Simulation summary

Formula & Space group & Case & Theory & Calculated least direct gap [eV] & measured \\
\hline
green phase Y-211 & - & - & HSEsol & 3.71 & - \\
potassium metaperiodate & I4$_1$/a & - & PBEsol & 2.39 & - \\
Zn$_3$In$_2$S$_6$ & P3m1 & on the r2SCAN+rVV10 structure & DD-r2SCANH with spin-orbit coupling & 0.97 & band gap = 2.8 eV (optical absorption) \\
disodium metasilicate & Cmc2$_1$ & - & r²SCAN & 4.93 & - \\
tetragonal thallium monosulfide & I4/mcm & - & r2SCAN+D4 & 1.38 & TlS (α-NaFeO2 type, R-3m): optical gap = 1.0 eV (normal conditions, approximate, optical absorption) \\
mcconnellite (copper(I) chromite) & - & - & PBE+D3 & 1.56 & smallest direct gap = 3.24 eV (powder, 295 K, diffuse reflectance) \\
thorium oxide & Fm$\bar{3}$m & on the r2SCAN structure & r2SCAN0 & 7.27 & band gap = 5.75 eV \\
paraelectric SbSI & Pnma & on the r2SCAN+rVV10 structure & LC-ωPBE & 6.65 & smallest direct gap = 1.88 eV (paraelectric, along c, 298 K, E parallel to c, absorption edge) \\
rock-salt lithium hydride & - & on the r2SCAN structure & GLLB-SC & 6.38 & - \\
lithium selenogallate & Pna2$_1$ & on the r2SCAN structure & HSE06 with spin-orbit coupling & 3.09 & band gap = 3.34 eV (single crystal, 298 K) \\
LiSrBO$_3$ & P2$_1$/c & - & AM05 & 4.80 & - \\
SbTeI & C2/m & - & r2SCAN+rVV10 & 1.30 & - \\
Bi$_4$GeTe$_7$ & P$\bar{3}$m1 & on the r2SCAN+rVV10 structure & PBEsol-1/2 & 1.31 & band gap = 0.21 eV (powder, temperature dependence of resistivity in the intrinsic region) \\
orthorhombic potassium tetrathioantimonate & - & - & r2SCAN-L & 2.43 & - \\
Ba3Zr2S7 & P42/mnm & - & PBE & 0.98 & band gap = 1.28 eV (single crystal, 295 K, photoluminescence peak) \\
demicheleite-(Br) (BiSBr) & Pnma & on the r2SCAN+rVV10 structure & G0W0@r2SCAN & 3.07 & BiSBr (Pnma): smallest direct gap = 2.25 eV (nanostructure, optical absorption) \\